Calculated properties

CsSiSe3 [P-1] was studied in r2SCAN (remark: doubtful: two programs disagree under PBEsol), where its mean electron effective mass equals 0.78 electron masses.
MnRh2In [R-3m] was studied in HSE06, where its volume equals 15 Å³ per atom.
CdHOBr [P6_3mc] was studied in HSE06, where its theoretical band gap equals 2.9 eV.
TaRu5 [P-62m] was studied in r2SCAN (remark: without LO-TO splitting), where its highest zone-center phonon frequency equals 223 cm⁻¹.
CdBe4Te5 [I-4m2] was studied in r2SCAN (remark: doubtful), where its mean lattice thermal conductivity at 300 K equals 11.17 W/(m K), its lattice thermal conductivity across the c axis at 300 K equals 14.22 W/(m K) and its mean lattice thermal conductivity at 300 K with a single isotope of each element equals 12.17 W/(m K).
CuAuSn [I4/mmm] (+1.5% uniaxial strain parallel to [110]) was studied in r2SCAN+SOC, where its theoretical band gap equals 0.0 eV.
Within BEEF-vdW, Na2ThBr6 [P-31m] is found to have a formation energy of -1.9 eV per atom.
Ga5P3As2 [Imm2] was studied in HSE06, where its theoretical smallest direct gap equals 2.192 eV. As measured, GaP0.6As0.4 (alloy, F-43m) has a smallest direct gap of 2.16 eV (polycrystal, 1e+17 carriers per cm³, 300 K, electroreflectance).
chalcopyrite CuBSe2 [I-42d] (+1.5% isotropic strain within the (001) plane) was studied in r2SCAN, where its volume equals 17 Å³ per atom.
Within PET-OMAD-S (machine-learned potential), zinc-blende boron phosphide [F-43m] is found to have a bulk modulus of 160 GPa. Measurements on it find a bulk modulus of 174 GPa (zinc blende, powder, 300 K, XRD in diamond anvil cell).
Within MACE-MPA-0 (machine-learned potential), CaZn2WAs4 [I-42m] is found to have a lowest optical phonon at the zone centre (negative if imaginary) of -27.43 cm⁻¹.
Within r2SCAN, Sc2IrCu [Fm-3m] is found to have a volume of 17 Å³ per atom.
AlGaV2O8 [Cm] was studied in PBEsol (remark: doubtful: two programs disagree under PBEsol), where its hole mass (harmonic mean over directions) equals 2.604 m_e.
ZrTaSi [P-62m] (using the ZrMoSi cell parameters) was studied in OFR2, where its theoretical band gap equals 0.0 eV.
Within MS-B86bl, AlNiP [P6_3/mmc] (using the MgNiP cell parameters) is found to have a density of states within about 0.2 eV of the Fermi level of 0.523 states/eV per atom and a largest spin moment on one atom of 0.000 μB.
Zr2Si [P63/mmc] was studied in PBEsol, where its volume equals 18 Å³ per atom. Experiment gives Zr2Si (I4/mcm) a volume of 19.29 Å³/atom (diffraction).
Within HSE06, Cd2ZnSeS2 [Cmc2_1] is found to have a theoretical band gap of 2.2 eV.
Within ωB97X, NaSr2SbO [P4/mmm] is found to have a volume of 25 Å³ per atom.
Sb3GaAlAs5 [Cm] was studied in PBEsol, where its formation energy equals 0.0 eV per atom.
Within SG4, Ta4FeCo [I422] is found to have a volume of 15 Å³ per atom.
Nb2Ge3 [I4/mmm] was studied in r2SCAN, where its density equals 8.153 g/cm³, its mean distance to the nearest neighbour equals 2.772 Å, its lattice constant a equals 3.381 Å, its lattice constant c equals 14.38 Å and its mean distance from the Nb site to its 14 nearest neighbours equals 2.971 Å.
Within PBEsol, AuZn2AlTe4 [I-42m] (remark: doubtful) is found to have a static dielectric constant of 13.
Within PBEsol+DMFT, TiAgInSn [Pmmm] is found to have a largest lasting moment of a d shell in the paramagnet of 0.246 μB, a largest instantaneous moment of a d shell of 1.717 μB and a mass enhancement of the quasiparticles of 1.210.
Within r2SCAN, PdNiIn [P4/nmm] (using the PdNiGe cell parameters) is found to have a lowest optical phonon at the zone centre (negative if imaginary) of 65.89 cm⁻¹.